First-principles data

Formula; Space group; Case; Functional; Remark; Result; experiment
Ru3Ni; Pmmm, #47; +1% biaxial strain in the (001) plane; LDA; -; "DOS near EF (about ±0.2 eV) 1.206 states/eV per atom; average Fermi velocity 3.787 10⁵ m/s"; -
LaPd2Ge2; I4/mmm; +6.75% shear strain between [100] and [001]; SevenNet-0 (machine-learned potential); -; "strain-induced change in total energy 8.455 meV/atom; σ_shear 2.097 GPa"; -
SnGeBi4Se4Te4; -; nanosheet; PBE; doubtful; ionization potential (IP) 4.90 eV; -
PbCd2ZnSe4; P3m1, #156; at 1.5 GPa; revPBE+D3; -; theoretical band gap 1.25 eV; -
Ti2Ta2Si3Ge; Pmm2, #25; +1.2% biaxial strain in the (001) plane; PBEsol; -; "a 3.509 Å; lattice constant b 7.733 Å; lattice constant c 4.555 Å; theoretical density 8.257 g/cm^3; average nearest-neighbor distance 2.597 Å; shortest bond length from Si to its first coordination sphere 2.573 Å"; -
InGaN2; Cm, #8; -; PBE0@PBE; -; theoretical min. direct gap 1.893 eV; In0.5Ga0.5N (alloy, wurtzite, P63mc): band gap 1.75 eV (film, 295 K, optical absorption)
MgSn2O4; R3m, #160; -; r²SCAN; doubtful: it includes the strain energy of another functional's geometry; formation energy per atom -1.80 eV per atom; -
TiCuAl2; P4/mmm, #123; -; PBEsol; -; minimum optical phonon frequency ω_min at the Γ point (imaginary modes negative) 163.0 1/cm; -
LiCaMg2; P4/mmm, #123; +3.6% biaxial strain in the (001) plane; PBE+D3(BJ); -; "DOS near EF (about ±0.2 eV) 0.563 states/eV per atom; half-trace of the in-plane stress tensor (compression negative) 1.460 GPa"; -
AlB7N6Sb2; Pm, #6; -; optB88-vdW; -; mean atomic volume 14.1 Å3/atom; -
CuPt-ordered Ga2AsSb; -; -; PBE; -; electronic DOS g(EF) 0.015 states/eV per atom; -
ZnSiO3 ilmenite; -; -; PBE+rVV10L; -; mean atomic volume 9.2 Å3/atom; ZnSiO3 (C2/c): volume 11.05 Å³/atom (diffraction)
MoP; P6_3/mmc, #194; +2% biaxial strain in the (0001) plane; PBEsol; without LO-TO splitting; highest optical phonon frequency at Γ 449 1/cm; unstrained MoP (P-6m2): highest zone-centre phonon 409 cm⁻¹ (single crystal, Raman at room temperature)
NiBrI; -; nanosheet, on the lattice of NiClI; PBE; -; magnetization M 0.66 μ_B/atom; -
AlScTa2O8; P2, #3; -; LDA; -; theoretical min. direct gap 3.825 eV; -
AuHgSn8; C222, #21; +1.6% uniaxial strain along [100]; PBE; -; "a 6.863 Å; lattice constant b 11.95 Å; lattice constant c 6.695 Å; theoretical density 8.147 g/cm^3; average nearest-neighbor distance 2.934 Å; shortest bond length from Hg to its first coordination sphere 3.013 Å"; -